β-TaNO
functional: HSE06
calculated Eg^dir: 3.363 eV
observed: smallest direct gap = 2.67 eV (powder, optical)

Y2GeSb (space group Cmcm), (001) surface, 6.1 Å film
functional: LDA
D(E) averaged from about 0.2 eV below to about 0.2 eV above EF: 0.649 states/eV per atom

GaRh₆Sc₅(001) (space group Immm), 20.0 Å film
functional: HSE06
D(E) averaged from about 0.2 eV below to about 0.2 eV above EF: 0.361 states/eV per atom

AgCeGe(11-20) (space group P6₃mc), 9.0 Å film
functional: PBEsol
remark: doubtful
magnetic moment per atom: 0.33 μB/atom

TiIn₂FCl₄ (space group P4/mmm)
functional: PBEsol
D(E) averaged from about 0.4 eV below to about 0.4 eV above EF: 0.379 states/eV per atom
spin polarisation of the electronic states near the Fermi level: 97.78 %
largest atomic spin magnetic moment: 0.873 μ_B

Ni₄Pt₃Co₂Fe₃ (space group Pm), neutral Ni vacancy (VNi) (next to 2 Co, 4 Fe and 6 Ni), 24-atom cell
functional: optB86b-vdW
D(E) averaged from about 0.4 eV below to about 0.4 eV above EF: 0.929 states/eV per atom
spin polarisation of the electronic states near the Fermi level: -45.13 %
net μ_spin per cell: 29.93 μ_B
largest atomic spin magnetic moment: 2.924 μ_B

CaLa4Te5 (space group I4/m), P substituting for Te (next to 1 Ca and 5 La), 1 in 15
functional: PBEsol
energy of substitution: -0.16 eV

Al₃Zr₁₂Mg (space group P4/mmm)
functional: r2SCAN
cell length a: 4.403 angstrom
lattice parameter c: 17.59 angstrom

Nb₂TaTiN₄ (space group P4mm), neutral Nb-on-Ti antisite defect (NbTi), 32-atom cell
functional: PBEsol
D(E) averaged from about 0.4 eV below to about 0.4 eV above EF: 0.426 states/eV per atom

Au₅Hf(100) (space group C2/m), 4.4 Å film
functional: HSE12s
remark: doubtful: it includes the strain energy of another functional's geometry
γ_surf: 1.00 J m⁻²

Nb₂Ta₉(100) (space group C2/m), 7.7 Å film
functional: HSE12
remark: doubtful: it includes the strain energy of another functional's geometry
γ_surf: 2.96 J m⁻²

Ga₇InN₇As (space group Pm), neutral N vacancy (VN) (site 3 of 7), 32-atom cell, from the pure elements
functional: r2SCAN
ΔEf: 1.92 eV

ordered GaP₀.₂As₀.₄Sb₀.₄ (space group P1), neutral Li interstitial (Liᵢ), 30-atom cell, from the pure elements
functional: PBEsol
remark: doubtful
ΔEf: -0.18 eV

SnZn₅Ca₆ (space group Immm)
functional: HSE06
D(E) averaged from about 0.4 eV below to about 0.4 eV above EF: 0.458 states/eV per atom

lanthanum yttrium oxide (space group P3m1), neutral O vacancy (VO) (3-fold site), 30-atom cell
functional: r2SCAN
average outward displacement of the defect's nearest neighbors: 0.073 angstrom
maximum displacement of a host atom from its unrelaxed position: 0.479 angstrom

K2PbSn2Se4 (space group C2/m), (010) surface, 8.3 Å film
functional: HSE06
mean nearest-neighbour (NN) spacing: 2.751 angstrom
distance between the top and bottom atomic planes of the slab: 8.255 angstrom
separation of the closest pair of atoms: 2.542 angstrom

ZrYSe₃(010) (space group P2₁/m), 5.7 Å film
functional: r2SCAN+SOC
D(E) averaged from about 0.2 eV below to about 0.2 eV above EF: 0.443 states/eV per atom

La2Cu4Ga3Sn (space group P-4m2), neutral Cu-on-Ga antisite (5-fold site), 30-atom cell, from the pure elements
functional: PET-OMat-S (machine-learned potential)
ΔEf: 1.11 eV

Mg2Ge2Sb3As (space group C2)
functional: mBEEF
calculated energy band gap: 0.75 eV

ordered MgMnTe₀.₅Se₁.₅ (space group Fmm2)
functional: HSE06
remark: not the ground state; doubtful: it includes the strain energy of another functional's geometry
mixing energy relative to MgMnTe₂ and MgMnSe₂ in the P-4m2 structure: 10.31 meV atom⁻¹

Sr₄Sb₂O (space group I4mm)
functional: MS2
direction-averaged hole mass mh (harmonic mean): 0.316 m₀

NbIr, (101) film, about 9 Å thick
functional: r2SCAN
D(E) averaged from about 0.2 eV below to about 0.2 eV above EF: 0.813 states/eV per atom

Nb3As2P (space group Imm2)
functional: vdW-DF-cx
remark: doubtful: it includes the strain energy of another functional's geometry
ΔEf: -0.80 eV atom⁻¹

VTi₂Zr₂C₅ (space group R-3m), neutral vanadium vacancy (Vac_V), 40-atom cell, from the pure elements
functional: vdW-DF3-opt1
remark: doubtful: it includes the strain energy of another functional's geometry
ΔEf: 6.84 eV

Sn₃GaSc₂(001) (space group I4₁/amd), 7.5 Å film
functional: PBEsol
E_vac − EF: 4.32 eV

Au₂Ni(110) (space group I4/mmm), 10.0 Å film
functional: PBEsol
E_vac − EF: 5.34 eV

Ga₄NiTi₅(110) (space group P4/mmm), 5.9 Å film
functional: PBEsol
E_vac − EF: 4.14 eV

Bi3Sb2Te2 (space group C2/m), (110) surface, 8.5 Å film
functional: PBEsol
D(E) averaged from about 0.2 eV below to about 0.2 eV above EF: 0.381 states/eV per atom

Sn₃Lu₅O (space group Fmmm), neutral Lu vacancy (VLu) (site 1 of 3), 36-atom cell, from the pure elements
functional: SevenNet-l3i5 (machine-learned potential)
ΔEf: 1.32 eV

RhPd4 (space group R-3m)
functional: PET-OMat-S (machine-learned potential)
remark: without LO-TO splitting
highest phonon wavenumber at q = 0 (without LO–TO splitting): 212 cm^-1

In5GaP3As3 (space group Pm)
functional: HSE06
calculated largest Eg near the Fermi energy: 0.805 eV
calculated ε(lowest unoccupied) − ε(highest occupied): 0.805 eV

Ru₅Nb₂Ti₃(110) (space group P4/mmm), 4.3 Å film
functional: r2SCAN
γ_surf: 2.35 J m⁻²